Calculated properties

According to DFT (LDA), a sheet of HfSSe [Cm] (1 layer) (remark: doubtful) has an EA of 5.35 eV. At the DFT (LDA) level, the (112̄0) surface plane of AgInSe₂ [P3m1] (t_film = 6.4 Å) shows an EA of 4.76 eV. At the AM05 level, the (010) surface plane of GaAl₂As₂P [Cm] (t_film = 6.0 Å) shows an EA of 4.95 eV. At the DFT-PBEsol level, the (010) surface plane of AgGaAsBr [Cc] (t_film = 4.2 Å) shows an EA of 3.54 eV. At the DFT-PBE level, a film with its surfaces parallel to the (112̄0) planes of NaYF₄ (thickness ≈ 8 Å, indexed as {110} in the underlying cubic cell, Tl substituted for the outermost Y) shows an EA of 4.13 eV. According to HSE06@PBE, the (100) surface plane of SnSi₂ [I4̄m2] (6.2 Å film with H-terminated surfaces) has an EA of 3.34 eV. At the PBE+D4 level, the (110) surface plane of ZnSe (t_film = 10.0 Å) shows an EA of 3.77 eV. Experimentally, it has an electron affinity of 4.12 eV ((110) face, photoemission ionisation energy minus band gap). At the DFT-PBE level, the (010) surface plane of KCdCl₃ [Pnma] (t_film = 4.1 Å) shows an EA of 3.35 eV. According to DFT-PBE, the (112̄0) surface plane of Ag₂GaAlO₄ [P3̄m1] (t_film = 4.5 Å) has an EA of 4.23 eV. At the DFT-r2SCAN level, the (111) surface plane of vacancy-ordered double perovskite Cs₂SnI₆ (t_film = 20.9 Å) shows an EA of 5.36 eV. According to DFT-HSE06, the (110) surface plane of CdHgTe₂ [Pmc2₁] (t_film = 4.0 Å) has an EA of 3.66 eV. According to DFT-PBE, the (100) surface plane of MgTaNbO₆ [P4̄2₁m] (t_film = 9.5 Å) has an EA of 4.93 eV. According to DFT (LDA), a 2D sheet of ZrSeS₂ [Pm] (1L) (remark: doubtful) has an EA of 5.10 eV. According to DFT-PBE, the (112̄0) surface plane of Hg₂SeTe [P3m1] (t_film = 9.1 Å) has an EA of 4.57 eV. At the rev-vdW-DF2 level, a 2D sheet of rhombohedral CrBr₃ (2-layer-thick film) shows an EA of 4.91 eV. According to DFT-PBEsol, the (100) surface plane of Mg₅S₄Te [I4̄m2] (t_film = 6.2 Å) has an EA of 3.20 eV. According to DFT-HSE06, a neutral W vacancy in a sheet of WS2 (36-atom cell) has an EA of 5.23 eV. According to DFT-PBEsol, a neutral Se vacancy in a sheet of MoSe2 (36-atom cell) has an EA of 4.35 eV. At the RPBE level, the (100) surface of K2PtH4 [I4/mmm] (14.2 Å film) shows an EA of 2.15 eV. According to revPBE, the (112̄0) surface plane of InGa₂P₂Sb [P3m1] (t_film = 4.1 Å) has an EA of 3.41 eV. According to PBE0@PBE, the (101̄0) surface plane of 2H-GaAs (t_film = 14.0 Å) has an EA of 3.59 eV. Measurements on GaAs (F-43m) find an electron affinity of 4.07 eV (p-type). According to DFT-PBE, the (0001) surface of beta-Ge3N4 [P63/m] (4.6 Å film) has an EA of 5.60 eV. According to DFT-PBEsol, the (110) surface plane of InP (t_film = 6.2 Å) has an EA of 4.67 eV. As measured, it has an electron affinity of 4.38 eV (single crystal, (110) face, photoelectric threshold minus gap). According to DFT-PBE, the (100) surface plane of BiSi₂NbO₈ [I4̄m2] (t_film = 6.9 Å) has an EA of 4.52 eV. At the HSE06@PBE level, a 2D sheet of CdI2-type MgI₂ [P3̄m1] (1L) shows an EA of 2.38 eV. According to DFT-PBEsol, the (11-20) surface of Ga3Al2As4Sb [R3m] (4.1 Å film) has an EA of 3.76 eV. According to r2SCAN+D3(BJ), the (112̄0) surface plane of InGaZnO₄ [R3m] (t_film = 4.9 Å) (remark: doubtful: the cells may differ in a second way, such as a distortion that only some of them made, so their differences needn't come from the stated change) has an EA of 4.37 eV. According to PBE+D4, the (100) surface plane of Cd₃Hg₂Te₅ [I4̄m2] (t_film = 6.9 Å) has an EA of 3.69 eV. According to DFT-r2SCAN, the (112̄0) surface plane of In₃Al₂As₅ [R3m] (t_film = 6.3 Å) has an EA of 4.60 eV. At the DFT-r2SCAN level, the (112̄0) surface plane of CuPt-ordered Ga₂PAs [R3m] (t_film = 4.0 Å) shows an EA of 3.54 eV. At the PBE+D3(BJ) level, the (010) surface plane of GeSiO₄ [P2₁/c] (t_film = 8.6 Å) shows an EA of 5.62 eV. According to DFT-r2SCAN, the (100) surface of Si3GeSn2 [Imm2] (6.1 Å film, hydrogen-capped) has an EA of 3.63 eV.